Calculated properties

[PET-MAD-S 1.6 (machine-learned potential)] Mg2ZrAu2Ga2 (R-3m): bulk modulus = 97 GPa
[PET-OMAD-S (machine-learned potential)] LaAg6Si2 (P4/mmm, No. 123): bulk modulus = 100 GPa
[PET-OMat-S (machine-learned potential)] KCuH3 (I4/mmm, No. 139), on the lattice of KAuH3: bulk modulus = 5 GPa
[HSE06 hybrid DFT] CaIn2Pb (P4/mmm, No. 123): bulk modulus = 41 GPa
[MACE-MPA-0 (machine-learned potential)] Pb4CdS3Se2 (I4/mmm, No. 139): bulk modulus = 34 GPa
[SevenNet-0+D3(BJ) (machine-learned potential)] carbon dioxide (R-3m, No. 166): bulk modulus = 15 GPa [experiment: CO2 (Pa-3): bulk modulus = 8 GPa (from measured speeds of sound)]
[SevenNet-0 (machine-learned potential)] LiBa2RuO6 (Fm-3m): bulk modulus = 86 GPa
[DFT-LDA] cubic barium tin oxide (Pm-3m, No. 221), at 2 GPa: bulk modulus = 170 GPa [experiment: BaSnO3 (cubic, Pm-3m) at ambient pressure: bulk modulus = 146 GPa (ceramic)]
[DFT (PBEsol)] TaNb (Pmm2, No. 25): bulk modulus = 195 GPa
[DFT (PBEsol)] CdSiF6 (R-3, No. 148): bulk modulus = 25 GPa
[DFT (PBEsol)] LaNiO6I (P312, No. 149): bulk modulus = 134 GPa
[DFT (PBEsol)] Ti2Rh2Co2ZnAl (Imma, No. 74): bulk modulus = 208 GPa
[MACE-MPA-0 (machine-learned potential)] Sr4In5La (P4/mmm): bulk modulus = 28 GPa
[MACE-MPA-0 (machine-learned potential)] Nb3RuMo4 (P4/mmm, No. 123): bulk modulus = 268 GPa
[DFT (PBEsol)] Al4Pb (P-3m1): bulk modulus = 62 GPa
[MACE-MPA-0 (machine-learned potential)] MgVF6 (Fm-3m, No. 225): bulk modulus = 76 GPa